* zinc blende aluminium phosphide [F$\bar{4}$3m, cubic], +4.5% shear strain between [110] and [001]: r2SCAN+D3(BJ)-ATM lowest zone-center optical phonon frequency (negative if imaginary) 437.8 cm^-1, average high-frequency dielectric constant 7.344, isotropically averaged refractive index n(λ → ∞) 2.710 [measured: unstrained AlP (F-43m): electronic permittivity 7.54; unstrained AlP (zincblende, F-43m): refractive index 3 (300 K)]
* SrMgGa$_{4}$ [P6/mmm, hexagonal]: HSE06 hybrid DFT near-Fermi-level density of states (DOS, window half-width ≈ 0.2 eV) 0.356 states/eV per atom